## BaCdO₂ (#152)
SCAN+rVV10 results
volume per atom: 19.4 A^3/atom
experimental value: BaCdO2 (Pnma): volume = 16.86 Å³/atom (diffraction)

## Hf₂ZrTi₃Nb₃Pd₃ (#35)
DFT-PBEsol results
volume per atom: 17.2 A^3/atom

## CaScNi₂Al₄ (#38)
MACE-MPA-0 (machine-learned potential) results
frequency of the lowest Γ-point optical mode (negative values denote imaginary frequencies): 132.2 cm⁻¹

## Rb₄MgP₂ (#166)
HSEsol results
m_e*: 0.24 mₑ

## HfSn₂S₃Se₃ (#156)
HSE06+D3(BJ) results
remark: without LO-TO splitting
top zone-centre optical mode: 350 cm⁻¹

## VPdSi (#186), same cell size and shape as VCoSi
DFT-HSE06 results
computed band gap: 0.00 eV

## B2 NiMn
DFT (LDA) results
density of electronic states g(E) within roughly 0.2 eV on either side of the Fermi level: 0.738 states/eV per atom
Fermi-surface average of v_F: 3.446 10⁵ m/s
spin polarization around the Fermi energy: -65.34 %
max. atomic spin moment m_s: 3.564 μB

## HfZr₅N₆ (#123)
DFT-HSE06 results
E_form: -1.84 eV per atom

## Ag₂AsOF₅ (#44)
SG4 results
orientationally averaged electronic relative permittivity ε_r,∞: 2.500
direction-averaged n(0): 1.581

## GaSn (#12)
WC results
volume per atom: 23.2 A^3/atom

## Cs₃NaAu₂AsP (#6)
PET-MAD-S 1.6 (machine-learned potential) results
E_form: -0.53 eV per atom

## Zn₂GaPN₄ (#82)
DFT (LDA) results
E_form: -0.78 eV per atom